{"formula": "delta′-niobium nitride", "sg": "No. 194", "case": "neutral Nb vacancy (V_Nb), 36 atoms/cell", "xc": "r2SCAN+rVV10", "electronic DOS in a window of about ±0.4 eV centered on the Fermi energy [states/eV per atom]": 0.235}
{"formula": "MoTe2", "sg": "P21/m", "case": "As substituting for Te (site 2 of 4), 12.5% As", "xc": "vdW-DF-cx", "electronic DOS in a window of about ±0.4 eV centered on the Fermi energy [states/eV per atom]": 0.404}
{"formula": "ordered Sn0.75Ge0.25Se", "case": "2D sheet", "xc": "PBEsol", "mixing energy relative to isostructural GeSe and SnSe sheets [meV per atom]": 8.165}
{"formula": "NbPt2", "sg": "Immm", "case": "(001) surface, 8.5 Å film", "xc": "RPBE", "electron work function [eV]": 5.04}
{"formula": "ilmenite magnesium metastannate", "case": "In substituting for Sn (In_Sn), sublattice concentration 1/8", "xc": "PBEsol", "unit-cell edge length a [Å]": 5.289, "length of lattice vector c [Å]": 14.12, "average nearest-neighbor distance at the 6-coordinate dopant site [Å]": 2.168, "atomic volume change ΔΩ/Ω0 [%]": 0.478}
{"formula": "LaEuP2O8", "sg": "No. 119", "xc": "PET-OMat-S (machine-learned potential)", "cell volume per atom [A^3/atom]": 13.7}
{"formula": "ordered In0.5Ga0.5S", "sg": "No. 160", "case": "neutral antisite Ga on the In sublattice (Ga_In), 28 atoms/cell", "xc": "HSE06@PBE", "calculated max. energy gap near EF [eV]": 1.756, "calculated energy of the lowest unoccupied state relative to the highest occupied state [eV]": 1.756}
{"formula": "ordered Ga0.5Al0.5As(100) surface", "sg": "No. 31", "case": "8.1 Å thick film", "xc": "PW91", "electron affinity (EA) [eV]": 3.86}
{"formula": "K5AuAs2", "sg": "No. 194", "xc": "PET-OMAD-S (machine-learned potential)", "enthalpy of formation [eV atom⁻¹]": -0.42}
{"formula": "B1 yttrium nitride", "lab value": "volume 14.50 Å³/atom (diffraction)", "xc": "PET-OMat-S (machine-learned potential)", "cell volume per atom [A^3/atom]": 14.7}
{"formula": "PdTeSe", "sg": "No. 156", "case": "P substituting for Se (P_Se), 25% P substitution", "xc": "r2SCAN", "electronic DOS in a window of about ±0.4 eV centered on the Fermi energy [states/eV per atom]": 0.364}
{"formula": "Cd3S2Se", "sg": "P3m1", "case": "Cl substituting for Se (site 2 of 2), 25% Cl", "xc": "r2SCAN", "remark": "doubtful", "total magnetic moment per cell [μ_B]": 0.167, "max. atomic spin moment ms [μ_B]": 0.042}
{"formula": "silicon carbide", "sg": "No. 160", "case": "Ga substituting for Si (Ga_Si), -1% biaxial strain in the (111) plane, 1/16 doping", "lab value": "undoped SiC (4H): band gap 3.2 eV (approximate value)", "xc": "MS2", "calculated max. energy gap near EF [eV]": 1.566, "calculated energy of the lowest unoccupied state relative to the highest occupied state [eV]": 0.000}
{"formula": "TiMoS4", "sg": "No. 187", "case": "neutral S vacancy (V_S) (next to 3 Mo), 24 atoms/cell", "xc": "LDA", "electronic DOS in a window of about ±0.4 eV centered on the Fermi energy [states/eV per atom]": 0.327}
{"formula": "orthorhombic NiGe", "sg": "Pnma", "case": "(100) surface, 10.8 Å film", "xc": "PBEsol", "electron work function [eV]": 4.71}
{"formula": "cuprite (cuprous oxide)", "case": "(111) slab, 12.2 Å thick film", "xc": "PBEsol", "γ_surf [J/m²]": 0.93}